| Crystal | Symmetry | Case | Method | Remark | Volume [Å³/atom] | measured |
|---|---|---|---|---|---|---|
| ordered MoS1.5Se0.5 | No. 156 | ε_[0001] = -3%, uniaxial | GFN1-xTB (tight binding) | doubtful: it relaxed to a cell whose proportions differ from the given one's by over 8% | 18 | - |
| cubic KZnF3 | - | ε_[001] = +2%, uniaxial | PET-OMat-S (machine-learned potential) | - | 14 | unstrained KZnF3 (Pm-3m): volume = 13.29 Å³/atom (diffraction) |
| Cd3Hg2S2Te3 | No. 8 | ε_biax = -3% in the (001) plane | PBE+D3(BJ) | - | 31 | - |
| ScIn4GaN6 | No. 12 | ε_biax = -2.4% in the (001) plane | PBEsol | - | 12 | - |
| InSe | No. 194 | - | PBE | - | 26 | - |
| ordered AlSb0.5P0.5 | No. 160 | Pm-type order, 50% pairs of dissimilar atoms | PBEsol | - | 25 | - |
| Mo6IrAu | No. 200 | - | PET-OMAD-S (machine-learned potential) | - | 15 | - |
| CuZnAs | No. 216 | ε_biax = +2% in the (001) plane | PBEsol | - | 16 | - |